Calculated properties

## Sm5Zn4In [P4/mmm], (110) surface
r2SCAN results
remark: on (110), N next to Sm, H to Sm and Zn
barrier to splitting adsorbed NH3 in r2SCAN: 0.98 eV
barrier to splitting gaseous NH3 in r2SCAN: 0.04 eV
energy of NH3's fragments side by side in r2SCAN: -1.63 eV
transition-state energy for splitting NH3 in r2SCAN: 0.043 eV

## Y2Ge (yttrium germanide) [No. 189], pH: 7
a Pourbaix diagram (r2SCAN, with tabulated energies of ions and oxides) results
driving force to decompose in water at pH 7 and 0 V: 3.55 eV per atom
share of its atoms other than O and H that dissolve or leave as gas at pH 7 and 0 V: 33 %
volume of the solids with oxygen that it turns into at pH 7 and 0 V, over its own: 0.8

## GaSn2Sb (gallium tin antimonide) [No. 122], (116) surface plane
r2SCAN+rVV10 results
surface energy: 0.69 J/m2

## Ag2CdGeTe3Se [Cm]
r2SCAN+rVV10 results
magnetic moment: 0.00 μB/atom

## Zn2V3O8 (zinc vanadium oxide) [No. 186]
r2SCAN+U results
remark: the magnetic order is undecided
largest atomic moment: 0.81 μB
magnetisation: 0.26 T
lead of parallel spins over the best other order: 1 meV per magnetic atom

## Zr2TcFe3 [P63/mmc]
r2SCAN results
bulk modulus: 159 GPa

## Ba4TiSb4 (barium titanium antimonide) [No. 218]
r2SCAN+rVV10 results
shear modulus: 16 GPa
Young's modulus: 42 GPa

## Sr-Bi compound Sr2Bi3 [No. 52], (110) surface plane
r2SCAN results
ionization potential: 3.68 eV

## Hf2ZrSb (hafnium zirconium antimonide) [No. 82]
r2SCAN results
formation energy: -0.50 eV/atom

## AgGaTeSe [I212121]
HSE06+D3 results
formation energy: -0.41 eV/atom

## Tl2HgSnTe4 [I-42m], (310) surface
r2SCAN results
surface energy: 0.22 J/m2

## Cs4InI5 [I4]
r2SCAN+rVV10 results
volume: 53.2 Å³/atom

## Ag16Cd8PtSi7O32 [No. 1]
r2SCAN results
magnetic moment: 0.00 μB/atom

## PtSi29N40 [P1]
r2SCAN results
shear modulus: 121 GPa
Young's modulus: 311 GPa

## LaSbTe [No. 129], (001) surface plane
r2SCAN results
remark: on (001), N next to La, H to Te
barrier to splitting adsorbed NH3 in r2SCAN: 2.43 eV
barrier to splitting gaseous NH3 in r2SCAN: 1.55 eV
energy of NH3's fragments side by side in r2SCAN: 1.44 eV
transition-state energy for splitting NH3 in r2SCAN: 1.546 eV

## Mg-Al-Sn compound Mg17Al11Sn [No. 8]
r2SCAN results
volume: 20.1 Å³/atom

## Zn8HfSn15O40 (zinc hafnium tin oxide) [No. 8]
r2SCANh results
volume: 13.0 Å³/atom

## SrV3O7 (strontium vanadium oxide) [No. 59], (121) surface plane
r2SCAN+U results
surface energy: 0.83 J/m2

## K-Mg-Bi compound KMgBi [No. 129]
r2SCAN results
volume: 33.6 Å³/atom

## Ge2Nb2O7 [No. 4]
r2SCAN results
flatness of the equilibrium shape: 4.03
share of the equilibrium shape on its main form of face: 69 %
mean surface energy of the equilibrium shape: 0.24 J/m²

## Sc6Ga2O (scandium gallium oxide) [No. 225], (311) surface plane
r2SCAN+rVV10 results
work function: 3.47 eV

## inverse spinel magnesium indium oxide [No. 74]
r2SCAN results
volume: 12.5 Å³/atom

## Sc2PTe [R-3m]
r2SCAN+rVV10 results
density: 4.76 g/cm³
cohesive energy: 5.22 eV/atom
states at Fermi level: 0.437 per eV per atom

## Cu5Si2 (copper silicide) [No. 12]
r2SCAN results
formation energy: 0.00 eV/atom

## BaVN2 (barium vanadium nitride) [No. 64]
the study of doping limits (r2SCAN, against HSE06's band edges) results
n-type doping limit below the conduction-band bottom: -0.451 eV

## La4Bi2O9 (lanthanum bismuth oxide) [No. 1], Pb-for-Bi substitution
the study of a defect (r2SCAN, against HSE06's band edges, with one trapped carrier's self-interaction removed) results
defect's formation energy in mid-gap, under the growth that favours it: -0.03 eV

## FeCo6Si3 (iron cobalt silicide) [No. 11]
r2SCAN results
formation energy: -0.29 eV/atom

## CsC2AsH6Se2 [No. 15]
HSE06 results
computed least direct gap: 3.46 eV
computed band gap with spin-orbit coupling: 3.42 eV
density: 2.81 g/cm³
energy above competing phases: 63 meV/atom

## TiO(SO4) [Pnma]
r2SCAN results
density: 2.77 g/cm³
energy above competing phases: 7 meV/atom
cohesive energy: 5.31 eV/atom
measured: TiO(SO4) (orthorhombic, Pmn21): density 2.96 g/cm³

## Rh-Ag-Sn compound RhAg24Sn7 [No. 44]
r2SCAN results
volume: 18.5 Å³/atom

## ordered MgSe0.8S0.2 [No. 71]
HSE06 results
formation energy: -1.43 eV/atom

## rhombohedral perovskite BiAlO3
r2SCAN results
computed band gap: 3.45 eV